Computed values

Q: What does DFT-LDA give for intermetallic PdNiSn4 [P4/mmm] (at 2 GPa)?
A: The near-Fermi-level density of states (DOS, window half-width ≈ 0.2 eV) is 0.412 states/eV per atom.

Task: estimate the GGA-PBEsol result for Cd2GeSiAs3P [P1].
Answer: directional harmonic mean hole mass ⟨1/m_h*⟩⁻¹ 0.091 m_0, G_H 32.32 GPa, Young's modulus (Voigt–Reuss–Hill average) 83.53 GPa, highest Γ-point phonon frequency of the simulation cell 435.7 cm-1, enthalpy of mixing ΔH_mix from the I-4 end members Cd2GeSiP4 and Cd2GeSiAs4 2.471 meV per atom and VRH Poisson's ratio 0.292

Q: What does BEEF-vdW give for GaAl3N3P [Amm2] (remark: without LO-TO splitting)?
A: The highest-frequency Γ mode without LO–TO splitting is 576 cm-1.

Task: estimate the GGA-PBEsol result for Ca3PBrI2 [Pm] (on the lattice of Cd3PBrI2) (remark: without LO-TO splitting).
Answer: highest-frequency Γ mode without LO–TO splitting 343 cm-1

Q: What does PET-OMat-S (machine-learned potential) give for gold rhodium selenide (AuRhSe2) [R-3m]?
A: The incompressibility is 81 GPa.

Q: What does PBE0 give for BN [Fmm2] (at 1 GPa)?
A: The calculated direct band gap is 6.661 eV.
As measured, BN (hexagonal (h-BN), P63/mmc) has a smallest direct gap of 6.45 eV (film, doped, 300 K, photocurrent excitation spectroscopy).

Q: What does GGA-PBEsol give for barium strontium tin telluride (Ba3SrSn2Te6) [Cm]?
A: The incompressibility is 36 GPa.

Q: What does GGA-PBEsol give for ilmenite-type ZnSiO3 (remark: without LO-TO splitting)?
A: The highest-frequency Γ mode without LO–TO splitting is 767 cm-1.

Task: estimate the GGA-PBEsol result for CuCNS [P6_3mc] (+1.8% shear strain between [0001] and [1-100]).
Answer: strain energy E_s 0.157 meV per atom and τ 0.168 GPa

Q: What does r²SCAN+SOC give for CaBi [P63/mmc] (+0.8% biaxial strain in the (0001) plane) (remark: doubtful)?
A: The strain energy E_s is 1.107 meV per atom.

Task: estimate the rVV10 result for HgNO2 [P2_1/c] (at 6 GPa).
Answer: V/N 13 A^3/atom

Task: estimate the MACE-MPA-0 (machine-learned potential) result for hafnium tantalum tungsten nitride (Hf2TaW2N5) [P3m1].
Answer: lowest optical-branch frequency at the BZ center (negative for an imaginary mode) 55.06 cm-1